Computed values

| compound | symmetry | system | functional | mean atomic volume [Å³ per atom] | measured |
|---|---|---|---|---|---|
| Li | Im-3m | at 2 GPa | PET-MAD-S 1.6 (machine-learned potential) | 18.8 | Li (Im-3m) at ambient pressure: volume = 21.05 Å³/atom (20 K, diffraction) |
| rock-salt lithium chloride | Fm-3m | - | DFT-PBE | 17.1 | volume = 17.00 Å³/atom (diffraction) |
| chalcopyrite-type LiPN2 | - | - | DFT-PBEsol | 9.3 | volume = 9.31 Å³/atom (diffraction) |
| CsAu (cesium auride) | Pm-3m | (110) in-plane biaxial strain of -2.4% | SevenNet-0 (machine-learned potential) | 40.7 | unstrained CsAu (Pm-3m): volume = 38.71 Å³/atom (diffraction) |
| AlBN2 | R3m | (11-20) in-plane biaxial strain of -1% | DFT-PBEsol | 8.1 | - |
| rock-salt zirconium carbide | Fm-3m | under an applied pressure of 2 GPa | DFT-PBE | 13.0 | ZrC (Fm-3m) at ambient pressure: volume = 12.98 Å³/atom (298 K, diffraction) |
| sphalerite zinc selenide | - | under an applied pressure of 2 GPa | DFT-PBEsol | 21.7 | ZnSe (F-43m) at ambient pressure: volume = 22.55 Å³/atom (diffraction) |
| PtZrGe | F-43m | - | DFT-PBEsol | 19.2 | PtZrGe (Pnma): volume = 16.91 Å³/atom (295 K, diffraction) |